With PBEsol, we obtain for TeS (space group P1, No. 1) (at 1 GPa) (remark: doubtful) a smallest first-neighbour distance of sulfur of 2.100 Å.
With r2SCAN, we obtain for ordered In2.5Ga0.5S4 (space group I-4, No. 82) a unit-cell parameter a of 9.113 Å, a c-axis lattice parameter of 7.904 Å, a calculated density of 4.555 g cm⁻³ and a mean distance to the closest neighbouring atom of 2.465 Å.
Calculations on La2Mn3ZnSn4 (space group P-4m2, No. 115) with WC (remark: not the ground state) yield an average DOS within approximately ±0.2 eV of the Fermi level of 0.639 states/eV per atom, a spin polarization P close to the Fermi level of -47.41 % and a maximum atom-resolved spin moment of 3.696 Bohr magnetons.
Calculations on PbGe3Se6 (space group Pm, No. 6) (shear strain of +4.5% between the [100] and [010] directions) with HSE06 yield a calculated bandgap of 0.00 eV.
Calculations on CoInNi4 (space group Pm, No. 6) with PBEsol yield a magnetic moment per atom of 0.52 μB per atom.
Calculations on Cs4MoS4 (space group P-43m, No. 215) with HSEsol yield a calculated bandgap of 1.45 eV.
Calculations on CsICl6 (space group R-3) with PBEsol yield a V/N of 30.1 Å^3/atom.
Calculations on ZrSi2O6 (space group C222) (at 5 GPa) with r2SCAN yield a unit-cell parameter a of 5.101 Å, a b of 9.676 Å, a c-axis lattice parameter of 5.930 Å, a calculated density of 2.762 g cm⁻³, a mean distance to the closest neighbouring atom of 1.637 Å and an average Zr-site bond length (4 nearest neighbors) of 1.936 Å.
With PET-OMat-S (machine-learned potential), we obtain for Ir2Cu2Al3 (space group I4mm) an isotropic shear modulus μ (Hill approximation) of 62.64 GPa, a Young's modulus (Voigt–Reuss–Hill average) of 167.2 GPa, an elastic stiffness c11 of 197.2 GPa, an elastic stiffness c12 of 150.8 GPa, an elastic stiffness c13 of 148.3 GPa and an elastic stiffness c33 of 232.1 GPa.
With PBEsol, we obtain for 3C-silicon carbide (+1% biaxial strain parallel to (111)) a lowest Γ-point phonon frequency excluding acoustic modes (imaginary reported as negative) of 768.7 cm^-1, a one-third of the trace of the high-frequency dielectric tensor of 7.093, a long-wavelength refractive index n∞ averaged over polarisation directions of 2.663 and a birefringence n∥ − n⊥ relative to the optic axis of -0.018. As measured, unstrained SiC (F-43m) has an electronic permittivity of 6.52. As measured, unstrained SiC (hexagonal (synthetic moissanite), P63mc) has a size of the birefringence of 0.043 (single crystal, at 589 nm). As measured, unstrained SiC (β, F-43m) has a refractive index of 2.6446 (at 616 nm).
Calculations on Nb2MnSe4 (space group C2/m, No. 12) (ferromagnetic (001) sheets with alternating magnetization) with PBEsol yield a V/N of 19.0 Å^3/atom.
Calculations on Sn3SeTe2 (space group P-3m1, No. 164) (P-3m1 ordering, 33% unlike pairs) with r2SCAN yield a V/N of 30.5 Å^3/atom.
With PET-OMAD-S (machine-learned potential), we obtain for BaMgAgGa (space group R3m, No. 160) a bulk modulus B of 33 GPa.
Calculations on MoCr3Al2C2 (space group P3m1, No. 156) with LDA yield a V/N of 11.2 Å^3/atom.
Calculations on IrAuS4 (space group P2/m, No. 10) (+1.5% biaxial strain parallel to (001)) with r2SCAN (remark: doubtful) yield an average electron effective mass of 0.50 m_0.
With r2SCAN, we obtain for Cs2AgCuTe2 (space group P-6m2, No. 187) a harmonic average of the effective mass of holes over crystal directions of 0.202 m_0, an isotropic shear modulus μ (Hill approximation) of 15.51 GPa, a Young's modulus (Voigt–Reuss–Hill average) of 39.16 GPa, an elastic stiffness c11 of 61.69 GPa and an elastic stiffness c12 of 27.92 GPa.
With PBEsol, we obtain for Fe3Zn (space group Immm, No. 71) a V/N of 11.6 Å^3/atom.
With PBEsol, we obtain for CrNi2S4 (space group P-1, No. 2) (in the unit cell of CrV2S4) a calculated bandgap of 0.00 eV.
With HSE06, we obtain for Y2Ni5Si2 (space group P4/mmm, No. 123) an elastic stiffness c33 of 178.0 GPa, an elastic stiffness c44 of 75.65 GPa, a VRH Poisson's ratio of 0.324, a polycrystalline longitudinal sound velocity of 5.468 km s⁻¹, a transverse wave speed cT in a polycrystalline solid of 2.791 km s⁻¹ and a Debye temperature derived from elastic moduli of 381.6 K.
With r2SCAN+rVV10, we obtain for KCr2F7 (space group Cmmm, No. 65) (remark: not the ground state) a magnetic moment per atom of 0.60 μB per atom.
With PBEsol, we obtain for TiMnPt2 (space group P4/mmm, No. 123) a magnetic moment per atom of 0.68 μB per atom.
With PBEsol, we obtain for MgMn2SnO6 (space group R3) a ΔEf of -1.91 eV per atom.
Calculations on CuCoSe2 (space group P-4m2) with r2SCAN+rVV10 (remark: not the ground state; doubtful) yield an elastic stiffness c44 of 12.82 GPa and a VRH Poisson's ratio of 0.243.
Calculations on HfTiPt3Ni3 (space group Fmmm, No. 69) with vdW-DF-cx yield an average DOS within approximately ±0.4 eV of the Fermi level of 0.520 states/eV per atom.